Calculated properties

GaAl2NP2 (space group P3m1), -1% biaxial strain in the (0001) plane by PET-OMAD-S (machine-learned potential) → average volume per atom 16.6 Å3/atom
HfAu2 (space group I4/mmm) by optB88-vdW → average volume per atom 18.6 Å3/atom
Ca2PdAu (space group Fm-3m), +1% biaxial strain in the (110) plane by HSE06 → average volume per atom 23.6 Å3/atom
FePtNi<sub>10</sub> (space group C2/m, no. 12), -0.8% uniaxial strain along [010] by HSE06 → average volume per atom 11.7 Å3/atom
V<sub>3</sub>Fe (space group Pm-3n, no. 223) by PBEsol → average volume per atom 12.1 Å3/atom
Nb<sub>2</sub>Co (space group I4/mcm, no. 140) by PET-OMat-S (machine-learned potential) → average volume per atom 15.7 Å3/atom
KAgZn<sub>3</sub>O<sub>4</sub> (space group Cm, no. 8), +2.4% biaxial strain in the (010) plane by HSE06 → average volume per atom 14.1 Å3/atom
BaCa3Se4 (space group P4/mmm), at 2 GPa by PBEsol → average volume per atom 27.1 Å3/atom
LiSrZnF<sub>6</sub> (space group P312, no. 149) by vdW-DF-cx → average volume per atom 13.6 Å3/atom
Hg<sub>4</sub>Bi<sub>7</sub>Sb (space group P3m1, no. 156) by mBEEF → average volume per atom 31.9 Å3/atom
SiSe<sub>2</sub> (space group P-3m1, no. 164) by rVV10 → average volume per atom 22.3 Å3/atom; vs expt.: SiSe2 (Ibam): volume = 28.28 Å³/atom (diffraction)
RuRh<sub>3</sub>Ga<sub>4</sub> (space group P4/mmm, no. 123) by revTPSS → average volume per atom 13.4 Å3/atom
MgTeO4 (space group I-4) by HSEsol → average volume per atom 22.3 Å3/atom
Rb2InLaS4 (space group P2/m) by SevenNet-l3i5 (machine-learned potential) → average volume per atom 28.8 Å3/atom
B<sub>3</sub>PAsSb (space group P3m1, no. 156), at 2 GPa by PBEsol → average volume per atom 14.1 Å3/atom
AgZn2AlSe4 (space group I-42m) by optB86b-vdW → average volume per atom 23.9 Å3/atom
2H-WSe<sub>2</sub>, +1.5% biaxial strain in the (0001) plane by optB88-vdW → average volume per atom 22.0 Å3/atom; vs expt.: unstrained WSe2 (P63/mmc): volume = 20.15 Å³/atom (diffraction)
stannite Cu<sub>2</sub>ZnGeTe<sub>4</sub> by HSE06 → average volume per atom 27.5 Å3/atom
Co<sub>2</sub>AlSi (space group P4/mmm, no. 123) by HSE06 → average volume per atom 10.8 Å3/atom
Ga<sub>6</sub>ScAlO<sub>12</sub> (space group R-3, no. 148) by BEEF-vdW → average volume per atom 10.5 Å3/atom
TiVRhGa (space group F-43m, no. 216) by HISS → average volume per atom 14.2 Å3/atom
L12 Al<sub>3</sub>Y by SCAN → average volume per atom 19.1 Å3/atom
V<sub>4</sub>TiO<sub>8</sub> (space group C2/m, no. 12) by r2SCAN (remark: not the ground state) → average volume per atom 10.8 Å3/atom
InOF (space group P2<sub>1</sub>/c, no. 14) by r²SCAN+SOC → average volume per atom 12.6 Å3/atom; vs expt.: InOF (Fddd): volume = 12.48 Å³/atom (diffraction)